DFT results

| crystal | space group | system | functional | remark | result | observed |
|---|---|---|---|---|---|---|
| K2CdTiO4 | I-4 | - | mBEEF | doubtful | hole effective mass (harmonic mean over directions) 6.394 m_e | - |
| TaCoSn | P-62m | - | LDA | doubtful: the average over energy may be far from the value at the Fermi level itself, and can even change the other way | DOS within ~0.2 eV of E<sub>F</sub> 0.701 states/eV per atom | - |
| tetragonal Ca<sub>4</sub>ClPS<sub>2</sub> | I4/mmm, tetragonal | - | PBEsol | doubtful | average electron effective mass 0.41 m_e | - |
| cubic Co<sub>7</sub>Ge | Fm-3m, cubic | - | BEEF-vdW | - | DOS within ~0.2 eV of E<sub>F</sub> 1.340 states/eV per atom; spin polarisation near the Fermi level -72.11 %; highest spin magnetic moment among all atomic sites 1.682 Bohr magnetons | - |
| tetragonal AlGaSSe<sub>2</sub> | P4<sub>3</sub>, tetragonal | - | r2SCAN | - | formation energy from the elements -0.88 eV atom⁻¹ | - |
| tetragonal O<sub>10</sub>Sn<sub>3</sub>Sr<sub>4</sub> | I4/mmm, tetragonal | (100)-plane biaxial strain: +2.4%, cell clamped out of plane | r²SCAN+rVV10 | - | average electron effective mass 0.29 m_e | - |
| tetragonal GaSiSnY | P4/mmm, tetragonal | (110) in-plane biaxial strain of +1% | PBEsol | - | cell volume per atom 20.7 Å³ per atom | - |
| sederholmite (NiSe) | - | - | r2SCAN | - | B<sub>0</sub> 125 GPa | - |
| Ta2Co3NiSi4 | C222 | on the lattice of Hf2Co3NiSi4 | HISS | - | computed E<sub>gap</sub> 0.00 eV | - |
| Cs2InBiBr6 | Fm-3m | - | PBEsol | - | computed smallest direct gap 0.323 eV | - |
| triclinic C<sub>10</sub>H<sub>12</sub>O<sub>8</sub> | P-1, triclinic | under 1 GPa pressure | r²SCAN+D3(BJ) | - | cell volume per atom 8.8 Å³ per atom | C10H12O8 (P-1) at ambient pressure: volume = 9.93 Å³/atom (295 K, diffraction) |
| orthorhombic BiFS | Pnma, orthorhombic | - | PET-MAD-S 1.6+D3(BJ) (machine-learned potential) | - | cell volume per atom 18.7 Å³ per atom | - |